DFT results

Formula  Symmetry  Case  Functional  Magnetic moment [μB per atom]  measured
FeLi₂P₂S₆  P312  -  PBEsol+U  0.4  -
RuSbBr₆  P3̄1m  -  PBE+D3(BJ)  0.1  -
NiPtFeMn  Pmmm  +2.4% (010) biaxial strain, out-of-plane dimension fixed  WC  1.8  -
CuFe₅Se₆  R3̄  +1.5% (0001) biaxial strain, out-of-plane dimension fixed  DFT-PBEsol  1.0  -
hexagonal MnNiGe  P63/mmc  -  DFT (LDA)  0.9  -
L10 FeNi  -  +1% equibiaxial strain in (001)  DFT-PBEsol  1.6  unstrained Fe0.5Ni0.5 (alloy, Fm-3m): saturation moment per atom 1.65 μB (magnetisation)
Fe2CoNi  Cm  at 10 GPa  DFT (r2SCAN)  2.0  -
CuTiSb  P6₃/mmc  same cell size and shape as TiCuBi  DFT (r2SCAN)  0.4  -
Mo₂FeAgO₈  P2/c  -  DFT (r2SCAN)  0.4  -
Cd₅GdMg₂  Cmcm  -  PBE+U  0.0  -
Pd₃Fe₂Mn  P2/m  -  DFT-PBEsol  1.8  -
NiMnCoRu  Pmmm  -  WC  0.6  -